Computed values

Calculations on GaAlN₂ (Pmmn) (-3% biaxial strain in the (100) plane, other dimensions held) with vdW-DF-C09 yield an energy relative to the unstrained cell of 33.78 meV/atom and a mean in-plane stress, positive in tension of -21.24 GPa. With DFT (PBEsol), we obtain for Cs2RuBr2Cl4 (I4/mmm) a volume of 30.1 Å³/atom. Calculations on MgV2Br6 (C2/m) (on the lattice of MgV2Cl6) with HISS yield a net moment of 0.67 μB/atom. With DFT (PBEsol), we obtain for MgCuF₄ (P2₁/c) a volume of 11.2 Å³/atom. With rVV10, we obtain for BaGe₂I₆ (R3̄m) an energy of formation of -1.13 eV/atom. Calculations on Sc2AuGa3 (P3m1) with r²SCAN+SOC yield an energy of formation of -0.76 eV/atom. With r2SCAN meta-GGA, we obtain for Ti6C (P-31m) a density of 4.487 g/cm³, a mean distance to the nearest neighbour of 2.104 Å, a lattice constant a of 5.148 Å, a lattice constant c of 4.823 Å and a mean distance from the C site to its 6 nearest neighbours of 2.104 Å. With r2SCAN meta-GGA, we obtain for Y₅ScSe₃S₃ (Cm) a density of 5.138 g/cm³, a mean distance to the nearest neighbour of 2.734 Å, a lattice constant a of 6.707 Å, a lattice constant b of 11.62 Å, a lattice constant c of 7.181 Å and a β of the conventional cell of 108.2 °. With r²SCAN+D3(BJ)-ATM+SOC, we obtain for Ti₃TaAl₂C₂ (P3m1) a volume of 13.8 Å³/atom. With HSE06+BSE, we obtain for β-cristobalite SiO₂ (I4̄2d) a binding energy of the lowest direct exciton of 1.313 eV and a refractive index at 589 nm with excitons of 1.535. In the lab, SiO2 (amorphous, fused silica glass) shows a refractive index of 1.458 (at 589 nm). In the lab, SiO2 (α-quartz, P3121) shows an exciton binding energy of 0.6 eV (single crystal, approximate, absorption edge minus first exciton peak). Calculations on BaMgSbH (P3m1) with DFT (PBEsol) yield a static permittivity of 15.7. With DFT (PBEsol), we obtain for Sr₂AgAuNi₂Si₄ (C222) a lowest optical phonon at the zone centre (negative if imaginary) of 58.07 cm⁻¹. With HSE06 hybrid DFT, we obtain for Ba3Sc2Cu2O5Se2 (I4/mmm) a density of 5.926 g/cm³, a mean distance to the nearest neighbour of 2.342 Å, a lattice constant a of 4.172 Å, a lattice constant c of 27.91 Å and a mean distance from the Se site to its 4 nearest neighbours of 2.533 Å. In the lab, it shows a = 4.181, c = 27.713 Å (layered 32522 type, powder XRD). Calculations on MgZr2Ta (Cmmm) with DFT (PBEsol) yield a Poisson's ratio (Hill average) of 0.323, a longitudinal speed of sound in a polycrystal of 4.148 km/s, a transverse speed of sound in a polycrystal of 2.119 km/s and an elastic Debye temperature of 257.0 K. Calculations on MgAlNS (P4/mmm) with PET-OMat-S+D3(BJ) (machine-learned potential) yield a bulk modulus of 127 GPa. With PET-OMAD-S (machine-learned potential), we obtain for CaPt3B (P4mm) (remark: without LO-TO splitting) a top optical phonon of 620 cm-1. Calculations on Sc2C (P-3m1) (-1% biaxial strain in the (0001) plane) with PET-OMat-S (machine-learned potential) yield an energy relative to the unstrained cell of 2.616 meV/atom and a mean in-plane stress, positive in tension of -2.334 GPa. Calculations on ScTiSnN (P6₃mc) with r2SCAN meta-GGA yield a phonon-limited resistivity at 300 K of 20.1 μΩ cm. With TASK, we obtain for MnIr (Cmmm) (remark: not the ground state) a density of states within about 0.2 eV of the Fermi level of 0.817 states/eV per atom, a mean Fermi velocity of 3.519 10⁵ m/s, a spin polarisation near the Fermi level of 50.81 % and a largest spin moment on one atom of 3.529 μB. Calculations on ZnSiN₂ (R3̄m) (+2.4% uniaxial strain along [0001]) with PBEsol+D3(BJ) yield a mean electron mass of 0.44 m_e. With r²SCAN+D3(BJ), we obtain for SrSnSeO₆ (P312) (remark: without LO-TO splitting) a top optical phonon of 687 cm-1. Calculations on Hf₂Zr₂P (P3̄m1) with HSE06 hybrid DFT (remark: without LO-TO splitting) yield a top optical phonon of 384 cm-1. Calculations on Sn2GeSi (C2) (-1.2% uniaxial strain along [100]) with r2SCAN meta-GGA yield a lattice constant a of 8.486 Å, a lattice constant b of 8.595 Å, a lattice constant c of 7.331 Å, a density of 5.109 g/cm³, a mean distance to the nearest neighbour of 2.501 Å and a shortest distance from Si to its first shell of neighbours of 2.368 Å. Calculations on HgAl2SeTe3 (P1) with vdW-DF-cx yield a mean electron mass of 0.15 m_e.